| crystal | symmetry | case | method | remark | result | lab value |
|---|---|---|---|---|---|---|
| UNi2P2 | P4/nmm | - | DFT (PBEsol) | doubtful | lattice constant c 8.756 Å | - |
| S | P21/c, monoclinic | - | r²SCAN+D3(BJ) | doubtful | lattice constant c 9.359 Å | a = 9.68, b = 7.641, c = 9.409 Å (163 K, X-ray structure analysis, on the paper's own axes) |
| Sc4Zr2Al2SiC | I4/mmm | -3.6% uniaxial strain along [100] | r2SCAN meta-GGA | - | lattice constant c 9.554 Å; density 3.669 g/cm³; mean distance to the nearest neighbour 2.434 Å; shortest distance from Sc to its first shell of neighbours 2.191 Å; longest distance from Sc to its first shell of neighbours 2.463 Å; mean transverse strain 1.009 % | - |
| Sc4BSb2 | I4/mmm, tetragonal | (100) plane strained biaxially by -2% | r2SCAN meta-GGA | - | lattice constant c 14.54 Å; density 4.840 g/cm³; mean distance to the nearest neighbour 2.451 Å; shortest distance from B to its first shell of neighbours 2.233 Å; longest distance from B to its first shell of neighbours 2.314 Å; strain normal to the (100) plane 0.630 % | - |
| Co4Pd | I4/mmm, tetragonal | (100) plane strained biaxially by -1.5% | DFT (PBEsol) | - | lattice constant c 17.01 Å; density 10.17 g/cm³; mean distance to the nearest neighbour 2.417 Å; shortest distance from Co to its first shell of neighbours 2.390 Å; longest distance from Co to its first shell of neighbours 2.611 Å; strain normal to the (100) plane 1.176 % | - |
| Fe2PtAl3 | P4/mmm | -1% uniaxial strain along [100] | r2SCAN meta-GGA | - | lattice constant c 8.693 Å; density 8.691 g/cm³; mean distance to the nearest neighbour 2.480 Å; shortest distance from Al to its first shell of neighbours 2.434 Å; longest distance from Al to its first shell of neighbours 2.956 Å | - |
| In3Ga2As3Sb2 | I-4m2, tetragonal | -1.6% [100] uniaxial strain | r2SCAN meta-GGA | - | lattice constant c 30.89 Å; density 5.558 g/cm³; mean distance to the nearest neighbour 2.605 Å; shortest distance from Ga to its first shell of neighbours 2.525 Å; longest distance from Ga to its first shell of neighbours 2.641 Å | - |
| YRu3Si2 | P6/mmm, hexagonal | (10-10) plane strained biaxially by -2% | r2SCAN meta-GGA | - | lattice constant c 3.526 Å; density 7.929 g/cm³; mean distance to the nearest neighbour 2.510 Å; shortest distance from Si to its first shell of neighbours 2.376 Å; longest distance from Si to its first shell of neighbours 2.393 Å; strain normal to the (10-10) plane 2.038 % | - |
| KAg2PCl6 | R3 | - | r²SCAN+D3(BJ) | doubtful | lattice constant c 19.96 Å | - |
| SnNS3 | R-3, rhombohedral | -1.2% [11-20] uniaxial strain | r²SCAN+rVV10 | - | lattice constant c 21.68 Å; density 3.805 g/cm³; mean distance to the nearest neighbour 1.894 Å; shortest distance from N to its first shell of neighbours 1.689 Å; longest distance from N to its first shell of neighbours 1.697 Å; mean transverse strain 0.593 % | - |
| epsilon-Ti2N | P42/mnm | -1.2% biaxial strain in the (100) plane | r2SCAN meta-GGA | - | lattice constant c 2.986 Å; density 5.007 g/cm³; mean distance to the nearest neighbour 2.059 Å; shortest distance from N to its first shell of neighbours 2.059 Å; longest distance from N to its first shell of neighbours 2.077 Å; strain normal to the (100) plane 1.290 % | unstrained Ti2N (P42/mnm): a = 4.945, c = 3.034 Å (database), density 4.913 g/cm³ (X-ray density) |
| chalcopyrite CuInS2 | I-42d | +3% uniaxial strain along [100] | DFT (PBEsol) | - | lattice constant c 10.92 Å; density 4.816 g/cm³; mean distance to the nearest neighbour 2.339 Å; shortest distance from Cu to its first shell of neighbours 2.287 Å; longest distance from Cu to its first shell of neighbours 2.291 Å; mean transverse strain -1.180 % | unstrained CuInS2 (chalcopyrite, I-42d): c = 11.13 Å (298 K), density 4.71 g/cm³ |